| Formula | Space group | Case | Theory | Remark | Result | experimental value |
|---|---|---|---|---|---|---|
| AuCd-type MoPt | - | - | AM05 | without LO-TO splitting | highest zone-center phonon 229 cm⁻¹ | - |
| Ta4ZrNbW2Co4 | #38 | +1.5% (001) biaxial strain | DFT (LDA) | - | computed band gap 0.00 eV | - |
| AgBO2 | I-42d | - | HLE17 | - | computed smallest direct gap 3.068 eV | - |
| BaYB2O6 | #148 | - | HISS | - | computed band gap 0.00 eV | - |
| Mo2WRuCN | #5 | - | PET-OMat-S (machine-learned potential) | - | highest zone-centre vibration of the computed cell 758.4 cm⁻¹; energy of mixing from Mo3RuCN and W3RuCN in the Imm2 structure 9.801 meV/atom | - |
| NaLaTe2 | #166 | - | DFT (r2SCAN) | - | static dielectric constant 14.3 | - |
| Cu2CdSiSe2Te2 | #5 | - | DFT (r2SCAN) | without LO-TO splitting | highest zone-center phonon 382 cm⁻¹ | - |
| Be2Cd2S3Se | P3m1 | - | hybrid DFT (HSE06) | - | computed smallest direct gap 2.037 eV | - |
| AgInSe2O8 | #12 | - | SevenNet-0 (machine-learned potential) | - | volume 15.9 Å³ per atom | - |
| Sc2InAlN4 | P4mm | - | DFT (r2SCAN) | - | hole mass (harmonic mean over directions) 0.621 m_e | - |
| half-Heusler MgPtSb | - | -1% (110) biaxial strain | DFT-PBEsol | - | computed band gap 0.00 eV | - |
| Mg3Au4Al | #123 | - | mBEEF | - | computed band gap 0.00 eV | - |
| Pt6SiGe3 | #12 | uniaxial strain ∥ [100]: -0.8% | DFT-PBEsol | - | density of states within about 0.2 eV of the Fermi level 0.376 states/eV per atom; energy relative to the unstrained cell 0.419 meV/atom; uniaxial stress, positive in tension -1.107 GPa | - |
| CdSn2ZnO4 | #6 | - | DFT (LDA) | - | formation energy -1.32 eV per atom | - |
| Cd3HgS2Se2 | #25 | - | mBEEF | - | hole mass (harmonic mean over directions) 0.248 m_e | - |
| TiW2N3 | #8 | - | hybrid DFT (HSE06) | doubtful: it includes the strain energy of another functional's geometry | formation energy -0.80 eV per atom | - |
| TaW2MoP4 | #25 | - | vdW-DF2 | - | density of states within about 0.2 eV of the Fermi level 0.531 states/eV per atom | - |
| La2ZnO4 | I4/mmm | - | hybrid DFT (HSE06) | - | elastic Debye temperature 404.8 K | - |
| Hf2ZrRh | #123 | uniaxial strain ∥ [110]: +0.8% | DFT (r2SCAN) | - | density of states within about 0.2 eV of the Fermi level 0.872 states/eV per atom; mean Fermi velocity 3.621 10⁵ m/s; energy relative to the unstrained cell 0.489 meV/atom; uniaxial stress, positive in tension 0.977 GPa | - |
| NiGaO3 | P63/mmc | +0.5% biaxial strain in the (11-20) plane | DFT-PBEsol | without LO-TO splitting | highest zone-center phonon 722 cm⁻¹ | - |
| Mg3Ir2PtIn3 | #189 | - | r²SCAN+SOC | - | density of states within about 0.2 eV of the Fermi level 0.425 states/eV per atom | - |
| ZrIrCoAl | #216 | - | vdW-DF-cx | - | volume 14.8 Å³ per atom | - |
| Al2B3N5 | #44 | - | hybrid DFT (HSE06) | - | computed smallest direct gap 4.613 eV | - |
| Sr3Sc4O9 | #146 | - | MACE-MPA-0 (machine-learned potential) | - | bulk modulus 121 GPa | - |
| inverse Heusler Ti2CoGa | - | - | DFT (r2SCAN) | doubtful | volume 14.1 Å³ per atom | - |
| Mg4S2SeTe | #38 | - | hybrid DFT (HSE06) | - | formation energy -1.36 eV per atom | - |
| CsSiTe3 | P-1 | - | DFT-PBEsol | - | bulk modulus 13 GPa | - |
| RhAs | #194 | - | DFT-PBEsol | - | volume 15.9 Å³ per atom | RhAs (Pnma): volume = 15.09 Å³/atom (diffraction) |
| GaS | #58 | - | DFT (r2SCAN) | - | volume 22.8 Å³ per atom | GaS (P63/mmc): volume = 21.57 Å³/atom (diffraction) |
| InAlO3 | #148 | - | PET-OMat-S (machine-learned potential) | - | volume 10.9 Å³ per atom | - |
| TiCu2Al | #10 | - | SevenNet-l3i5 (machine-learned potential) | - | formation energy -0.09 eV per atom | - |
| MnHgS2 | #26 | - | PET-OMat-S (machine-learned potential) | not the ground state | bulk modulus 54 GPa | - |